Computed values

In3Pd2 (space group P-3m1), Sn replacing Pd, doped with 16.7% tin by r2SCAN meta-GGA => lattice parameter a 4.684 Å, c-axis length 5.607 Å, mean distance between the dopant and its 11 nearest neighbours 3.048 Å, change in average atomic volume 6.683 %
RhSb2Ti5 (space group I4/mcm) by r2SCAN meta-GGA => lattice parameter a 10.44 Å, c-axis length 5.220 Å, mass density 6.834 g/cm^3, avg. NN distance r_NN 2.670 Å, shortest interatomic contact 2.610 Å; vs measured: a = 10.486 Å
CN2OSn2 (space group Pccn), P replacing N, 1 of 16 replaced by r2SCAN meta-GGA => lattice parameter a 5.501 Å, lattice constant b 13.64 Å, c-axis length 5.674 Å, average distance from the dopant atom to the nearest neighboring atom 1.664 Å, change in average atomic volume 3.700 %
Nb4W3 (space group Cm) by r2SCAN meta-GGA => lattice parameter a 10.27 Å, lattice constant b 3.221 Å, c-axis length 7.247 Å, mass density 12.91 g/cm^3, avg. NN distance r_NN 2.768 Å, conventional unit-cell parameter β 97.93 °
Al5Ru6Ti (space group C2/m) by r2SCAN meta-GGA => lattice parameter a 4.242 Å, lattice constant b 12.70 Å, c-axis length 5.998 Å
Co4FeNi8 (space group C2/m) by r2SCAN meta-GGA => lattice parameter a 7.854 Å, lattice constant b 3.466 Å, c-axis length 10.21 Å, mass density 9.123 g/cm^3, avg. NN distance r_NN 2.450 Å, conventional unit-cell parameter β 94.62 °
BaFeLa2S5 (space group I4/mcm), Sb replacing Fe, 1 of 4 replaced by r2SCAN meta-GGA => lattice parameter a 8.040 Å, c-axis length 13.83 Å, mean distance between the dopant and its 4 nearest neighbours 2.510 Å, change in average atomic volume 2.978 %
enargite-type Cu3PSe4, Pb replacing P, 1 of 4 replaced by r2SCAN meta-GGA => lattice parameter a 7.743 Å, lattice constant b 6.745 Å, c-axis length 6.451 Å, mean distance between the dopant and its 4 nearest neighbours 2.652 Å, change in average atomic volume 3.240 %
Au3BiMg2 (space group P4/mmm), As replacing Bi, 1 of 4 replaced by r2SCAN meta-GGA => lattice parameter a 3.275 Å, c-axis length 10.80 Å, mean distance between the dopant and its 14 nearest neighbours 3.273 Å, change in average atomic volume -2.333 %
Cs3MnI5 (space group I4/mcm) by r2SCAN meta-GGA => lattice parameter a 10.28 Å, c-axis length 16.64 Å
Br3KTl2 (space group C2/m), Te replacing Br (site 2 of 2), 1 of 15 replaced by HSE06 hybrid DFT => lattice parameter a 8.186 Å, lattice constant b 14.37 Å, c-axis length 4.776 Å, mean distance between the dopant and its 6 nearest neighbours 3.369 Å, change in average atomic volume -0.071 %
In3Al2NP4 (space group Cm) by r2SCAN meta-GGA => lattice parameter a 12.98 Å, lattice constant b 3.928 Å, c-axis length 9.494 Å